DFT results

* Mn4NCl5 in I-4, tetragonal: r2SCAN+U atomic volume 25.8 Å³ per atom
* Sr2Fe2O5 in Ima2, orthorhombic: r2SCAN+U theoretical band gap Eg 2.28 eV [observed: Sr2Fe2O5 (Ima2): band gap 2.0 eV (film, optical transmission edge)]
* TiTa2Tc in F-43m, cubic: r2SCAN+rVV10 atomic volume 16.3 Å³ per atom
* RbAgH2 in Immm, orthorhombic: AFQMC on cohesion (with the RPA's size correction) atomisation energy per atom calculated with AFQMC 2.13 eV per atom, relative correlation contribution to the cohesive energy 44 %
* cuprospinel (copper ferrite): r2SCAN (remark: the magnetic order is undecided) maximum local magnetic moment 3.83 μ_B, saturation magnetisation μ_0M_s 0.16 T, Fermi-level spin polarization magnitude 86 % [observed: saturation magnetisation 0.17 T (spinel, 293 K)]
* Cs3V2F9 in Ama2, orthorhombic: r2SCAN+U maximum local magnetic moment 1.47 μ_B, saturation magnetisation μ_0M_s 0.00 T, lowest energy among non-FM spin configurations, referenced to FM -8 meV per magnetic atom
* Tl2Hg3Se4 in C2/c: r2SCAN density ρ 8.36 g cm⁻³, E_hull (compound itself excluded from the hull) -22 meV per atom, E_coh 2.09 eV per atom
* CaAl2Si2 in P-3m1, trigonal: r2SCAN atomic volume 21.0 Å³ per atom [observed: volume 21.11 Å³/atom (diffraction)]
* metaboric acid in P4_1, tetragonal: r2SCAN net magnetization 0.00 μB/atom
* Mg3PN in I4/mcm: r2SCAN+rVV10 enthalpy of formation -0.93 eV per atom
* Rb2GeBr6 in Fm-3m: PBE density ρ 3.81 g cm⁻³, E_coh 2.60 eV per atom
* Tl3AuTeO5 in P-1, triclinic: r2SCAN+rVV10 E_hull (compound itself excluded from the hull) 44 meV per atom
* CrMoF6 in R-3, rhombohedral: r2SCAN+U density ρ 4.23 g cm⁻³
* Fe9Co17Si6 in Fm-3m, cubic: r2SCAN density ρ 7.87 g cm⁻³, E_hull (compound itself excluded from the hull) 13 meV per atom, E_coh 5.04 eV per atom, density of states at the Fermi level 0.17 per eV per atom
* BaMgGe in P4/nmm: PBE net magnetization 0.00 μB/atom
* BaHgPb in P3m1, trigonal: r2SCAN density ρ 8.47 g cm⁻³, E_hull (compound itself excluded from the hull) 19 meV per atom, E_coh 2.40 eV per atom, density of states at the Fermi level 0.22 per eV per atom
* NaLiAg2I4 in P2/m, monoclinic: r2SCAN atomic volume 29.5 Å³ per atom
* Ti2OS in P63/mmc: PBE shear modulus 52 GPa, elastic modulus 140 GPa
* RbCuMnF6 in C2/m, monoclinic: r2SCAN+U net magnetization 0.33 μB/atom
* AgSe2O5 in C2/c, monoclinic: PBE+D3 (remark: the magnetic order is undecided) maximum local magnetic moment 0.18 μ_B, saturation magnetisation μ_0M_s 0.00 T, Fermi-level spin polarization magnitude 0.0 %, lowest energy among non-FM spin configurations, referenced to FM -3 meV per magnetic atom
* yttrium borate in P2_1/c, monoclinic: PBE density ρ 4.56 g cm⁻³, E_hull (compound itself excluded from the hull) 108 meV per atom, E_coh 6.97 eV per atom
* Na2Pd in P4/nmm, tetragonal: PBE atomic volume 24.3 Å³ per atom
* SnF2 in Fdd2: HSE06+D3 enthalpy of formation -2.24 eV per atom [observed: SnF2 (C2/c): formation enthalpy -672.1 kJ/mol, or -2.322 eV per atom (at 298 K, by solution calorimetry)]
* CoTiNbO6 in R3, rhombohedral, no spin: r2SCAN+U enthalpy of formation -2.52 eV per atom
* KMn2NS in I4mm, tetragonal: r2SCAN+rVV10 atomic volume 17.8 Å³ per atom
* Ca2HfO4 in P2_1/c, monoclinic: r2SCAN+rVV10 density ρ 5.55 g cm⁻³, E_hull (compound itself excluded from the hull) 52 meV per atom, E_coh 6.75 eV per atom
* cadmium in P-3m1, trigonal: r2SCAN theoretical band gap Eg 0.00 eV [observed: Cd (P63/mmc): band gap 0 eV (a metal, no gap)]
* Y2TiWO8 in I-4, tetragonal: r2SCANh atomic volume 12.1 Å³ per atom
* Rb3CrF6 in Fm-3m: PBEsol energy width W of the d bands nearest the Fermi level 0.12 eV, dominant hopping parameter t for the frontier d bands 0.013 eV, spread in frontier d-orbital energies εd 0.00 eV
* Hg3Ga4Se9 in C2, monoclinic: r2SCAN+rVV10 density ρ 6.44 g cm⁻³, E_hull (compound itself excluded from the hull) 12 meV per atom, E_coh 2.96 eV per atom
* (CO2)(Br2) in C2/m, monoclinic: r2SCAN+rVV10 enthalpy of formation -0.75 eV per atom
* CuBS2 in I-42d, tetragonal: HSE06 theoretical band gap Eg 2.76 eV [observed: optical gap 3.61 eV (at an unstated temperature, by diffuse reflectance, on a powder)]